First-principles data

- Y2ScZn (space group P4mm), (1 1 0) slab, 4.8 Å thick layer: WC calculated band gap 0.00 eV
- HgZnSeTe (space group Pmn21): TM calculated band gap 0.00 eV
- Ba2CaCu2ZnO6 (space group P4/mmm), (1 0 1) slab, 11.0 Å thick layer: HSE06 calculated band gap 0.00 eV
- MnFe3Co2 (space group Cmmm), (0 1 0) slab, 6.0 Å thick layer: HSE06 calculated band gap 0.00 eV
- Cs5AuBr4 (space group I4/mmm): HSE06 calculated band gap 3.31 eV
- Mg3La (space group P63/mmc): r2SCAN calculated band gap 0.00 eV; vs measured: Mg3La (Fm-3m): band gap = 0 eV (a metal, no gap)
- CoNi4Al5 (space group C2/m), (100) surface, 11.7 Å film: PBEsol calculated band gap 0.00 eV
- CoSbS3 (space group C2/m): r2SCAN+rVV10 calculated band gap 0.00 eV
- FePt4Zn (space group P4/mmm), (110) surface, 3.9 Å film: HSE06 calculated band gap 0.00 eV
- HfRhPtIn (space group I-4m2), (100) surface, 6.3 Å film: HSE06 calculated band gap 0.00 eV
- NaBeP (space group P4/nmm): PBEsol+D3(BJ) calculated band gap 1.47 eV
- ordered Zr0.5Ti0.5O2 (space group Pmc21): PBEsol calculated band gap 2.81 eV; vs measured: Zr0.5Ti0.5O2 (alloy, Pbcn): band gap = 3.65 eV (diffuse reflectance at room temperature)
- SnNi2Se2S (space group C2/m): LDA calculated band gap 0.00 eV
- Si2CSn (space group Fmm2), (1 0 0) slab, 16.5 Å thick layer: r2SCAN+SOC calculated band gap 0.75 eV
- ordered CdS0.5Se0.5 (space group I41/amd), (1 1 0) slab, 7.8 Å thick layer: HSE06 calculated band gap 0.98 eV
- ordered In0.5Ga0.5Te (space group I4/mcm), (1 0 1) slab, 7.8 Å thick layer: HSE06 calculated band gap 0.68 eV